{"formula": "ordered PdGe0.25Si0.75", "sg": "Pm", "case": "-3% biaxial strain in the (010) plane", "xc": "r²SCAN", "DOS within ~0.2 eV of EF [states/eV per atom]": 0.210, "strain energy [meV/atom]": 16.96, "direction-averaged in-plane stress σip (positive for tension) [GPa]": -5.888}
{"formula": "titanium gallium aluminum antimonide (TiGaAl2Sb4)", "sg": "P-4m2", "xc": "r²SCAN", "net magnetic moment μ [μB per atom]": 0.12}
{"formula": "ZrGeO4", "sg": "P-4m2", "xc": "PBEsol", "conduction-band effective mass [m₀]": 0.24}
{"formula": "potassium scandium zirconium oxide (KScZr2O6)", "sg": "P4/mmm", "xc": "PBEsol", "min. optical phonon freq. at Γ (imag. as negative) [cm⁻¹]": -278.9}
{"formula": "tantalum bismuth oxide (TaBiO4)", "sg": "Cmcm", "expt.": "TaBiO4 (P-1): band gap 3.06 eV (powder, UV-vis diffuse reflectance)", "xc": "LDA", "calculated min. direct gap [eV]": 2.686}
{"formula": "lanthanum bismuth aluminum oxide (LaBiAl2O6)", "sg": "P42/mcm", "case": "-3% biaxial strain in the (001) plane, other dimensions held", "xc": "r²SCAN+D3(BJ)", "calculated VBM–CBM gap [eV]": 3.38}
{"formula": "Y3Sc2InAs6", "sg": "P3m1", "xc": "PBEsol", "formation enthalpy [eV per atom]": -1.21}
{"formula": "HfGeSi4N8", "sg": "I-4", "case": "+1% uniaxial strain along [001]", "xc": "PBE", "remark": "doubtful", "hole conductivity effective mass (directional harmonic mean) [m₀]": 2.319}
{"formula": "SnSi2Ge3", "sg": "Cc", "case": "+1.5% biaxial strain in the (001) plane", "xc": "HSE06@PBE", "calculated VBM–CBM gap [eV]": 0.70}
{"formula": "lead germanide (PbGe)", "sg": "F-43m", "case": "+2.25% biaxial strain in the (110) plane", "xc": "r²SCAN", "DOS within ~0.2 eV of EF [states/eV per atom]": 0.170, "mean carrier speed at the Fermi energy [10⁵ m/s]": 7.389, "strain energy [meV/atom]": 8.265, "direction-averaged in-plane stress σip (positive for tension) [GPa]": 1.826}
{"formula": "PbTiO2Se", "sg": "P4/mmm", "xc": "PBE", "bulk modulus B0 [GPa]": 104}
{"formula": "nickel cobalt oxide (NiCoO2)", "sg": "R-3m", "case": "on the lattice of PtCoO2", "xc": "PBEsol", "remark": "doubtful", "DOS within ~0.2 eV of EF [states/eV per atom]": 0.821, "spin polarization ratio near the Fermi energy [%]": -26.27}
{"formula": "ordered Ge0.25Si0.75", "sg": "R-3m", "xc": "PBEsol", "elastic stiffness constant C33 [GPa]": 180.7, "elastic stiffness constant C44 [GPa]": 52.99, "Poisson's ratio (Voigt–Reuss–Hill average)": 0.227, "empirically predicted hardness HV [GPa]": 8.816, "longitudinal sound speed in the polycrystalline material [km s⁻¹]": 7.259, "speed of sound (shear waves, polycrystal) [km s⁻¹]": 4.313}
{"formula": "ordered Sn0.125Si0.875C", "sg": "R3m", "xc": "PBEsol", "hole conductivity effective mass (directional harmonic mean) [m₀]": 0.612}
{"formula": "niobium oxide (Nb2O5)", "sg": "I4/mmm", "expt.": "Nb2O5 (phase not stated): formation enthalpy -462.96 kcal/mol (298 K)", "xc": "MACE-MPA-0 (machine-learned potential)", "formation enthalpy [eV per atom]": -2.60}
{"formula": "HfSi2O6", "sg": "C2", "xc": "PET-OMAD-S+D3(BJ) (machine-learned potential)", "atomic volume [Å^3/atom]": 14.6}
{"formula": "cadmium lithium germanide (Cd2LiGe)", "sg": "F-43m", "case": "at 4.5 GPa", "xc": "PET-MAD-S 1.6 (machine-learned potential)", "atomic volume [Å^3/atom]": 18.0}
{"formula": "indium silver oxide (InAgO)", "sg": "C2/c", "xc": "RPBE", "DOS within ~0.4 eV of EF [states/eV per atom]": 0.244}
{"formula": "barium gallium hydride (BaGa2H2)", "sg": "P-3m1", "case": "+1.5% uniaxial strain along [0001]", "expt.": "unstrained BaGa2H2 (P-3m1): volume 17.40 Å³/atom (diffraction)", "xc": "vdW-DF-cx", "atomic volume [Å^3/atom]": 17.3}
{"formula": "ordered GaSe0.5S0.5", "case": "2D form, +3% biaxial strain in its plane", "xc": "PBE", "conduction-band effective mass [m₀]": 0.18}
{"formula": "rock-salt GaSb", "expt.": "GaSb (F-43m): formation enthalpy -41.9 kJ/mol", "xc": "PBEsol", "formation enthalpy [eV per atom]": 0.03}
{"formula": "LaOBiS2", "case": "sheet, -1.6% biaxial strain in its plane", "xc": "PBE", "calculated min. direct gap [eV]": 0.927}
{"formula": "ordered W0.5Mo0.5", "sg": "Cmmm", "case": "+1% biaxial strain in the (100) plane", "xc": "PBE", "electronic DOS g(EF) [states/eV per atom]": 0.522, "mean carrier speed at the Fermi energy [10⁵ m/s]": 7.745, "strain energy [meV/atom]": 5.353, "direction-averaged in-plane stress σip (positive for tension) [GPa]": 5.443}
{"formula": "Hf2ZrSSe5", "sg": "P3m1", "case": "+0.8% biaxial strain in the (0001) plane", "xc": "PBE+D3(BJ)", "strain energy [meV/atom]": 1.336, "direction-averaged in-plane stress σip (positive for tension) [GPa]": 1.103}
{"formula": "GeBiSbSe4", "case": "2D form, -1.2% biaxial strain in its plane", "xc": "r²SCAN", "remark": "doubtful", "CBM depth below vacuum [eV]": 5.31}
{"formula": "HgZnSe2", "sg": "P-3m1", "xc": "rev-vdW-DF2", "atomic volume [Å^3/atom]": 26.2}
{"formula": "lithium indium tin oxide (LiInSnO4)", "sg": "Pmc21", "xc": "HSEsol", "calculated VBM–CBM gap [eV]": 3.60}
{"formula": "ordered Ba0.5Sr0.5Hf0.5Ti0.5O3", "sg": "F-43m", "case": "-0.75% biaxial strain in the (001) plane", "xc": "PBEsol", "theoretical density [g/cm^3]": 7.038, "mean distance to the closest neighbouring atom [angstrom]": 2.139, "shortest Sr nearest-neighbour distance [angstrom]": 2.826, "longest Sr bond length in the first coordination shell [angstrom]": 2.843, "strain along the (001) plane normal [%]": 0.436}
{"formula": "NbWO5", "sg": "Pmc21", "xc": "PBEsol", "theoretical density [g/cm^3]": 4.876, "mean distance to the closest neighbouring atom [angstrom]": 1.843, "lattice parameter a [angstrom]": 3.588, "unit cell dimension b [angstrom]": 5.689, "lattice parameter c [angstrom]": 11.90, "avg. NN distance at the Nb site (5 neighbors) [angstrom]": 1.938}
{"formula": "In2GaP3", "sg": "Cm", "xc": "PBEsol", "hole conductivity effective mass (directional harmonic mean) [m₀]": 0.145}
{"formula": "hafnium tin oxide (HfSn3O8)", "sg": "C2/m", "xc": "PBE", "theoretical density [g/cm^3]": 7.238, "mean distance to the closest neighbouring atom [angstrom]": 2.089, "lattice parameter a [angstrom]": 9.680, "unit cell dimension b [angstrom]": 6.488, "lattice parameter c [angstrom]": 4.841, "lattice angle β of the conventional cell [degrees]": 90.17}
{"formula": "Co-Cu-Pt-Al compound Co2CuPtAl4", "sg": "P1", "xc": "r²SCAN", "longest Pt bond length in the first coordination shell [angstrom]": 2.988}